ordered MgMnSi0.75Ge0.25 (I4mm) | HISS (remark: not the ground state; doubtful) | atomic volume 19 Å3/atom
ordered Cd0.5Zn0.5S (R3m), uniaxial [0001] strain of -2.4%, laterally clamped | MACE-MPA-0 (machine-learned potential) | elastic strain energy 4.711 meV atom⁻¹ | stress along the uniaxial loading direction (positive for tension) -2.750 GPa
aluminum monoxycarbide (I-42d) | PET-OMAD-S (machine-learned potential) | frequency of the lowest Γ-point optical mode (negative values denote imaginary frequencies) 247.8 cm⁻¹ | mean phonon thermal conductivity κph at a temperature of 300 K 41.69 W/m·K | phonon thermal conductivity κph in the plane normal to c at 300 K 40.03 W/m·K | c-axis lattice thermal conductivity at 300 K 45.00 W/m·K | directionally averaged lattice thermal conductivity at 300 K without isotope scattering 41.75 W/m·K
CuAlF6 (R-3) | SOGGA11 | maximum local spin moment 1.074 μ_B
SrIrF6 (R-3) | DFT-PBEsol (remark: without LO-TO splitting) | maximum zone-center phonon frequency (no LO-TO splitting) 632 cm⁻¹
Pt2NiGa (P4/mmm), strained +2.25% in shear between [001] and [100] | MACE-MPA-0 (machine-learned potential) | frequency of the lowest Γ-point optical mode (negative values denote imaginary frequencies) 83.01 cm⁻¹
PbAg2Se2 (P-3m1) | DFT-PBEsol | formation energy per atom -0.2 eV/atom
LaScPt2Zn (I-4m2), under biaxial strain of +3% in the (001) plane, other dimensions fixed | PET-OMAD-S (machine-learned potential) | elastic strain energy 23.13 meV atom⁻¹ | average of the two in-plane principal stresses (tension taken as positive) 5.693 GPa
orthorhombic magnesium silicon nitride (Pna2_1) | r²SCAN+D3(BJ) | atomic volume 10 Å3/atom
wurtzite zinc telluride | GW (G₀W₀@r²SCAN) | calculated Eg 2.5 eV; vs measured: ZnTe (P63mc): band gap = 2.3 eV (nanostructure, micro-photoluminescence of single nanowires at room temperature)
Ca6S5Se (C2/m) | GW (G₀W₀@PBEsol) | calculated Eg 3.9 eV
ScAu4In (Cmmm) | DFT-PBEsol | frequency of the lowest Γ-point optical mode (negative values denote imaginary frequencies) 26.73 cm⁻¹ | total EPC strength λ 0.283 | mean free path le of conduction electrons at 300 K 11.24 nm
CaMg2Sb2 (P-3m1), ε_[11-20] = +0.5%, uniaxial | DFT-PBEsol (remark: without LO-TO splitting) | maximum zone-center phonon frequency (no LO-TO splitting) 244 cm⁻¹
CuSn2GaO4 (C2/m), ε_[001] = +1%, uniaxial | DFT-PBEsol | atomic volume 14 Å3/atom
InAl2P3 (Immm) | DFT (LDA) | density of states within about 0.2 eV of the Fermi energy 0.434 states/eV per atom
RhCu2Al (I4/mmm) | DFT-r2SCAN | basal-plane ρλ 8.986 10⁻¹⁶ Ω m² | ρλ along the c-axis 7.071 10⁻¹⁶ Ω m²